Calculated properties

r²SCAN run on Au3Mo on top of a-Al2O3 (remark: a learned potential made the glass) finished: workfunction of the detached gate metal = 4.84 eV, unrelaxed work of separation = 0.624 J m⁻²
r2SCAN+rVV10 run on bixbyite Lu2O3(110)/cubic GaAs(110) interface finished: ideal work of separation (W_sep) = 0.701 J m⁻², closest atomic contact across the interface = 1.88 Å, interface dipole = -1.20 eV
r2SCAN+rVV10 run on rutile-type SiO2(100) with an Ir(111) overlayer finished: equilibrium interface separation deq = 3.11 Å
r2SCAN+rVV10 run on CrB-type vanadium monoboride (Cmcm, No. 63) finished: volume = 8.9 Å³ per atom; vs expt.: volume = 9.16 Å³/atom (295 K, diffraction)